r2SCAN meta-GGA gives wurtzite CrN (P63mc) a magnetic moment of 0.00 μB/atom.
DFT (PBE) gives Tl2MnF6 (P-3m1) a volume of 17.3 Å³/atom.
r2SCAN+U predicts that monoclinic manganese selenite (Cc) has a largest atomic moment of 4.24 μB, a magnetisation of 0.00 T and a lead of parallel spins over the best other order of -13.9 meV per magnetic atom. In experiments on MnSeO3 (Pnma), the ordered moment is 4.64 μB (for Mn, 2.6 K, neutron powder diffraction).
DFT (PBE) predicts that tetragonal CoPt (I4_1/amd) has a volume of 13.5 Å³/atom. In the lab, CoPt (P4/mmm) shows a volume of 13.34 Å³/atom (diffraction).
r2SCAN meta-GGA predicts that florenskyite (TiFeP) (no spin) has a calculated band gap of 0.00 eV.
r2SCAN meta-GGA gives orthorhombic NbMoNi6 (Pmm2) a formation energy of -0.17 eV/atom.
r2SCAN meta-GGA predicts that cubic Cs2YInCl6 (Fm-3m) has a formation energy of -2.20 eV/atom.
r2SCAN meta-GGA predicts that trigonal Fe(CN)2 (P-31m) has a density of 2.80 g/cm³, an energy above competing phases of 282 meV/atom and a cohesive energy of 5.67 eV/atom. In the lab, Fe(CN)2 (amorphous) shows a density of 1.601 g/cm³ (298 K).
r2SCAN+U+rVV10 predicts that rhombohedral NiCrF6 (R-3) has a largest atomic moment of 1.76 μB, a magnetisation of 0.00 T and a lead of parallel spins over the best other order of -19 meV per magnetic atom.
DFT (PBE) predicts that orthorhombic KNaFe2O4 (C222_1) has a formation energy of -1.51 eV/atom.
HSE06 hybrid DFT gives monoclinic KInSn2S6 (Cm) a calculated band gap of 2.59 eV. Experimentally, KInSn2S6 (trigonal, R-3m) has a band gap of 2.17 eV.
r2SCAN meta-GGA predicts that rhombohedral CaY2HfO6 (R3) has a formation energy of -3.71 eV/atom.